DFT results

Mo3WS4Se4 in P1, #1 was studied in HSE06+D3(BJ), where its volume equals 17.8 Å³/atom.
InScSeTe2 in R-3m, #166 was studied in optB88-vdW, where its calculated minimum direct band gap equals 0.844 eV.
Zr4Nb4SnGe3 in Amm2, #38 was studied in PBEsol, where its formation enthalpy equals -0.66 eV/atom.
NbAu in Cmme, #67 was studied in MACE-MPA-0 (machine-learned potential) (remark: without LO-TO splitting), where its highest-frequency Γ mode without LO–TO splitting equals 212 cm^-1.
MgLa2SiO6 in I4/m, #87 (+1.2% (001) biaxial strain) was studied in MACE-MPA-0 (machine-learned potential), where its strain energy equals 3.211 meV atom⁻¹ and its mean in-plane normal stress in the tension-positive convention equals 3.709 GPa.
Al2B3P4N in R3m, #160 was studied in PET-OMAD-S (machine-learned potential), where its volume equals 13.4 Å³/atom.
Within r²SCAN, Ti3Si in Pm-3n, #223 is found to have a formation enthalpy of -0.46 eV/atom.
L12 Ni3Fe in Pm-3m (-1.2% biaxial strain in the (001) plane) was studied in EAM (force field), where its volume equals 11.0 Å³/atom. In the lab, unstrained Ni3Fe (Pm-3m) shows a volume of 11.14 Å³/atom (diffraction).
ZrTi3N2 in Amm2 was studied in TM, where its density of states within about 0.4 eV of the Fermi energy equals 0.519 states/eV per atom and its excess enthalpy over a mechanical mixture of Pnnm Zr2N and Pnnm Ti2N equals 38.36 meV atom⁻¹.
Within N12, CdHg4Se5 in I-4, #82 is found to have a formation enthalpy of -0.25 eV/atom.
CSi13 in R3m was studied in PET-OMat-S (machine-learned potential), where its volume equals 19.0 Å³/atom.
Within RS-DDH, BeInAlS4 in I-4, #82 is found to have a calculated band gap Eg of 3.78 eV.
Within r²SCAN-L, ScInSe2 in P63/mmc, #194 (+2% (0001) biaxial strain) is found to have a strain energy of 4.312 meV atom⁻¹ and a mean in-plane normal stress in the tension-positive convention of 1.757 GPa.
YNi4Si in Cmmm, #65 was studied in PBEsol, where its volume equals 13.1 Å³/atom.
AgAuO2 in Pmmm, #47 was studied in PBEsol, where its formation enthalpy equals -0.10 eV/atom.
Within PBEsol, Li3Cl2At in Imm2, #44 is found to have a minimum optical phonon frequency ω_min at the Γ point (imaginary modes negative) of 55.77 cm^-1, an average high-frequency dielectric constant of 3.146 and an isotropically averaged refractive index n(λ → ∞) of 1.774.
Within LDA, ScAg5Si in P4/mmm, #123 is found to have a volume of 17.2 Å³/atom.
Within vdW-DF2, TiIr2In in P4/mmm is found to have a formation enthalpy of -0.38 eV/atom.
HgPb4S5 in R-3m, #166 was studied in PBEsol, where its volume equals 24.5 Å³/atom.
Within r²SCAN, Cu2CdSiSe2Te2 in C2 is found to have a CBM effective mass of 0.10 m_0.
RbZnAs in P4/nmm, #129 was studied in PBEsol, where its volume equals 25.4 Å³/atom.
NaLiBe2As2 in P-3m1 was studied in PBEsol (remark: without LO-TO splitting), where its highest-frequency Γ mode without LO–TO splitting equals 597 cm^-1.
Within PBEsol, Tl2SrPb2Se4 in C2/m, #12 is found to have a formation enthalpy of -0.68 eV/atom.
Ca2MgTe3 in Immm was studied in HSE06, where its calculated band gap Eg equals 2.48 eV.